ZnMgKBO3Br2 in R3
functional: vdW-DF-cx
enthalpy of formation: -2.17 eV atom⁻¹

NaMnCl3 in R-3, +1.5% biaxial strain in the (11-20) plane
functional: SevenNet-l3i5 (machine-learned potential)
lowest optical phonon frequency at Γ (imaginary shown as negative): 76.15 cm-1

SnCa2O4 in Pbam
functional: vdW-DF3-opt1
volume per atom: 13.0 Å³/atom
experiment: volume 13.02 Å³/atom (diffraction)

Ga2BaO4 in P21
functional: GGA-PBEsol
enthalpy of formation: -2.28 eV atom⁻¹

V2CdO6 in Amm2
functional: HSE06
ρ: 3.347 g/cm^3
average nearest-neighbor distance ⟨dNN⟩: 1.764 Å
cell length a: 5.165 Å
b-axis length: 5.864 Å
unit cell dimension c: 10.17 Å
mean bond length between the Cd site and its 5 nearest neighbours: 2.240 Å
experiment: V2CdO6 (C2/m): density 4280 kg/m³

Ga3ZrHf2 in Cmmm
functional: OFR2
average DOS within approximately ±0.2 eV of the Fermi level: 0.614 states/eV per atom

RuLaCa2O6 in P-1
functional: mBJ
remark: not the ground state
net magnetic moment μ: 0.30 μ_B/atom

GePb2Te3 in P-3m1, 6 GPa
functional: HSE06
remark: without LO-TO splitting
ω_max(Γ): 163 cm-1

Mg2NiSi in P63/mmc
functional: HSE06
remark: doubtful: it includes the strain energy of another functional's geometry
enthalpy of formation: -0.29 eV atom⁻¹

AlGa2Fe3 in P4/mmm
functional: AM05
net magnetic moment μ: 0.34 μ_B/atom

Cr2TiMo3V6 in Immm
functional: PET-OMat-S (machine-learned potential)
volume per atom: 13.9 Å³/atom

Mg3S2Se in Immm
functional: PET-OMAD-S (machine-learned potential)
volume per atom: 18.3 Å³/atom

CoCu5 in C2/m
functional: r²SCAN
calculated VBM–CBM gap: 0.00 eV

AlSc2GaN4 in Cm
functional: MACE-MPA-0 (machine-learned potential)
volume per atom: 10.4 Å³/atom

Rh4Ti in I4/mmm
functional: LAK
enthalpy of formation: -0.30 eV atom⁻¹

Ir7Rh in Fm-3m
functional: BEEF-vdW
bulk elastic modulus: 317 GPa

RhIr2Fe in I-4m2, 6 GPa
functional: mBEEF
volume per atom: 13.0 Å³/atom

Sn3Au4 in I4/mmm
functional: PET-OMat-S (machine-learned potential)
lowest optical phonon frequency at Γ (imaginary shown as negative): 13.76 cm-1

BaSi2 in P4332
functional: HSE06
volume per atom: 25.2 Å³/atom
experiment: BaSi2 (P-3m1): volume 25.20 Å³/atom (diffraction)

InKF2Cl2 in P4/mmm
functional: GGA-PBEsol
volume per atom: 23.6 Å³/atom

ZrNbGe2Sb2 in P4mm, -1% biaxial strain in the (001) plane
functional: r²SCAN
average DOS within approximately ±0.2 eV of the Fermi level: 0.273 states/eV per atom
strain-induced change in total energy: 3.049 meV atom⁻¹
direction-averaged in-plane stress σip (positive for tension): -2.520 GPa

β-BeO, uniaxial ε_[110] = +2%, ε⊥ = 0
functional: MN15
calculated VBM–CBM gap: 10.47 eV
experiment: unstrained BeO (P63mc): band gap 10.5 eV (300 K, average over anisotropy)

TiCaSiO5 in C2/c
functional: HSE06
calculated VBM–CBM gap: 4.73 eV

Sc4P3S in Pm-3m
functional: LDA
calculated VBM–CBM gap: 0.00 eV

Ba5SrO2Se4 in C2/m
functional: BEEF-vdW
enthalpy of formation: -2.23 eV atom⁻¹

AuRb4HCl2 in P2/m
functional: HSE06
mean bond length between the Rb site and its 6 nearest neighbours: 3.345 Å

CuGa3Sb2Te2 in P-4m2
functional: r²SCAN
calculated VBM–CBM gap: 0.16 eV

GaZnZrCa in F-43m
functional: HSE06
calculated VBM–CBM gap: 0.00 eV

Cs3H2F in Immm
functional: AK13
orientationally averaged electronic relative permittivity εr,∞: 2.304
long-wavelength index of refraction (isotropic average): 1.518

MoScN3 in Ama2
functional: HSE06
calculated VBM–CBM gap: 1.70 eV

In2Sc2YN5 in R-3m, ε_biax = -0.75% in the (0001) plane
functional: GGA-PBEsol
remark: without LO-TO splitting
ω_max(Γ): 607 cm-1

TiTaSi2P2 in P4mm
functional: PET-OMAD-S (machine-learned potential)
lowest optical phonon frequency at Γ (imaginary shown as negative): 142.9 cm-1